Simulation summary

Crystal; Symmetry; Case; experiment; Theory; Remark; Maximum zone-center phonon frequency (no LO-TO splitting) [cm⁻¹]
MoC; F4̄3m, no. 216; cell parameters taken from TaC; -; PET-MAD-S 1.6 (machine-learned potential); without LO-TO splitting; 441
WMoO₆; P4mm, no. 99; -; -; DFT-PBE; without LO-TO splitting; 985
ZnSnO₃; R32, no. 155; -; -; DFT (r2SCAN); without LO-TO splitting; 674
wurtzite InN; -; under biaxial strain of -3.6% in the (112̄0) plane; InN (F-43m): highest zone-centre phonon = 457 cm⁻¹ (film, Raman scattering); MACE-MPA-0 (machine-learned potential); without LO-TO splitting; 563
MoS₂; -; sheet, -1.6% in-plane uniaxial strain perpendicular to the shortest lattice vector; -; GFN1-xTB (tight binding); without LO-TO splitting; 413
WSeTe; -; sheet, +4.8% biaxial strain in its plane; -; DFT (LDA); without LO-TO splitting; 273
YAl3InN5; Imm2; -; -; MACE-MPA-0 (machine-learned potential); without LO-TO splitting; 670
CoZrP₂; P4/nmm, no. 129; under uniaxial strain of +3% in the [001] direction; -; DFT-PBE; without LO-TO splitting; 380
NbMo; Cmmm, no. 65; -; -; MACE-MPA-0 (machine-learned potential); without LO-TO splitting; 225
InAlO₃; R3̄, no. 148; -; -; MACE-MPA-0+D3(BJ) (machine-learned potential); without LO-TO splitting; 672
B4 MgS; -; -; MgS (Fm-3m): highest zone-centre phonon = 240 cm⁻¹ (infrared spectroscopy); DFT-PBEsol; without LO-TO splitting; 339
In₂GaSb₃; I4̄m2, no. 119; -; -; DFT-PBE; without LO-TO splitting; 190